First-principles data

## Zr4InBi [Cmmm], +1% biaxial strain parallel to (100)
MVS results
DOS within ~0.2 eV of EF: 0.571 states/eV per atom

## UMo6S8 [R-3]
PET-OMat-S (machine-learned potential) results
bulk modulus K: 89 GPa

## PbTaNO2 [P4/mmm]
rSCAN results
theoretical minimum direct energy gap: 0.868 eV

## NbCu7 [Fm-3m], +1.6% biaxial strain in the (001) plane
PBEsol results
remark: doubtful
DOS within ~0.2 eV of EF: 0.672 states/eV per atom
maximum site-projected spin moment: 0.847 μ_B

## InAl4AsPSb3 [Cm]
PBEsol results
formation energy from the elements: -0.21 eV per atom

## Cr3GaTiSe8 [R3m], ↑↑ spin arrangement
AM05 results
net magnetic moment μ: 0.69 μB/atom

## ScAg2O4 [I4_1/a], -1.5% uniaxial strain parallel to [001]
PBEsol results
remark: doubtful: the average over energy may be far from the value at the Fermi level itself, and can even change the other way
DOS within ~0.4 eV of EF: 0.499 states/eV per atom

## LiAgIn2Sn2Se8 [Imm2]
HSE06 results
theoretical minimum direct energy gap: 1.079 eV

## FeZn2InN [P4/mmm]
PBEsol+SOC results
remark: not the ground state
DOS within ~0.2 eV of EF: 0.520 states/eV per atom
maximum site-projected spin moment: 0.646 μ_B
maximum magnitude of the site-projected orbital moment: 0.033 μ_B

## C4H3N3 [Pc]
HSE06+D3 results
lattice constant a: 5.684 Å
lattice constant b: 3.808 Å
c: 10.15 Å
theoretical density: 1.420 g cm⁻³
mean NN distance: 1.137 Å
angle between the a and c axes of the conventional cell: 97.70 deg
experimental value: a = 5.723, b = 3.696, c = 10.244 Å (158 K, on the paper's own axes)

## B19 MoPt, uniaxial strain ∥ [100]: +1%, transverse dimensions constant
r²SCAN results
DOS within ~0.2 eV of EF: 0.666 states/eV per atom
average band velocity magnitude at EF: 4.001 10⁵ m/s
strain energy Es: 2.705 meV per atom
σ (uniaxial, tension positive): 5.623 GPa

## LuAuP2 [P4/nmm]
r²SCAN results
formation energy from the elements: -0.70 eV per atom